Simulation summary

According to r2SCAN+rVV10, Li3AlP2 [P-4m2] has a V/N of 15.8 A^3/atom. At the HSE06 level, Li4ZnAs2 [R3m] shows a calculated Eg of 1.27 eV. According to r2SCAN, Sr2Ca2Pd [P4/mmm] has a solar absorptance of a flat surface of 33 %, a localised surface plasmon Q factor (−ε1/ε2) for 633 nm light of 1.17, an optical reflectivity at a wavelength of 633 nm of 67 %, a daylight transmittance at a film thickness of 10 nm of 56 %, a difference in %R between polarizations (λ = 633 nm) of 2 points and a ⟨ε2^inter⟩ (λ = 800–2500 nm) of 30.9. According to HSE06, RaNbO3F [Cmc21] has a calculated smallest direct gap of 5.64 eV. According to r2SCAN+rVV10, RbBiS2 [R-3m] has a ρ of 5.25 g/cm³, a decomposition energy ΔEd (compound minus competing phases) of -54 meV/atom and a cohesive energy of 3.32 eV atom⁻¹. According to isotropic Eliashberg theory in r2SCAN, LuYRh2 [P4/mmm] has a Tc obtained from the isotropic Eliashberg equations with the r²SCAN functional of 0.0 K. At the anisotropic Eliashberg theory in PBEsol level, CaHgPb [P63mc] shows a Tc (aniso. Eliashberg) of 0.0 K. At the r2SCAN level, alpha-MoSi2 [I4/mmm] shows a ρ of 6.30 g/cm³, a decomposition energy ΔEd (compound minus competing phases) of -149 meV/atom, a cohesive energy of 5.46 eV atom⁻¹ and a DOS at the Fermi level of 0.07 per eV per atom. As measured, it has a density of 6.3 g/cm³ (C11b). According to HSE06, Sr5Ta4O15 [P-3c1] has a calculated Eg of 4.93 eV. Experiment gives Sr5Ta4O15 (P-3m1) a band gap of 4.51 eV (powder, optical absorption). According to r2SCAN, PdSbSe [P213] has a calculated Eg of 0.00 eV. As measured, PdSbSe (phase not stated) has a band gap of 0 eV (a metal, no gap). At the r2SCAN+D4 level, silver bismuth telluride [Fdd2] shows a net magnetization of 0.00 μ_B/atom. According to r2SCAN, HfTa15O35 [Pm] has a ⟨ε2^inter⟩ (λ = 800–2500 nm) of 1.9, a mean absorption cross section per unit volume of a small sphere in water at wavelengths from 700 to 1350 nm of 2.9 μm² per μm³ and a mean absorption cross section per unit volume of a small sphere in water at wavelengths from 400 to 700 nm of 3.7 μm² per μm³. According to r2SCAN, Nb4CoGe3 [I4/mcm] (remark: the magnetic order is undecided) has a largest site-resolved magnetic moment of 1.74 Bohr magnetons, a saturation magnetic polarisation Js of 0.00 T, a modulus of the electron spin polarization P(EF) of 0.0 % and an energy of the lowest non-ferromagnetic order relative to the ferromagnetic state of -2 meV per magnetic atom. According to r2SCAN+D4, GaB2F7 [P1] has a V/N of 13.9 A^3/atom. According to r2SCAN, Ca2GaGeN [P21/m] has a static dielectric constant ε0 of 21.9. According to r2SCAN, CaHg2 [P6/mmm] has a ρ of 9.69 g/cm³, a decomposition energy ΔEd (compound minus competing phases) of -35 meV/atom, a cohesive energy of 1.53 eV atom⁻¹ and a DOS at the Fermi level of 0.42 per eV per atom.